Simulation summary

According to PBE, KMgCl$_3$ in Pm$\bar{3}$m, no. 221 (remark: without LO-TO splitting) has a highest phonon wavenumber at q = 0 (without LO–TO splitting) of 262 cm-1.
According to SevenNet-0 (machine-learned potential), TiMo$_2$CN$_2$ in P$\bar{6}$m2, no. 187 (remark: without LO-TO splitting) has a highest phonon wavenumber at q = 0 (without LO–TO splitting) of 589 cm-1.
At the PBEsol level, CaBe2Sb2 in P-3m1 (remark: without LO-TO splitting) shows a highest phonon wavenumber at q = 0 (without LO–TO splitting) of 416 cm-1.
In the lab, unstrained Li1 N1 O3 (R-3c) shows a highest zone-centre phonon of 1385 cm⁻¹ (single crystal, polarized Raman spectroscopy). At the PBEsol level, Li1 N1 O3 in No. 167 (+1.6% biaxial strain in the (0001) plane) (remark: without LO-TO splitting) shows a highest phonon wavenumber at q = 0 (without LO–TO splitting) of 1405 cm-1.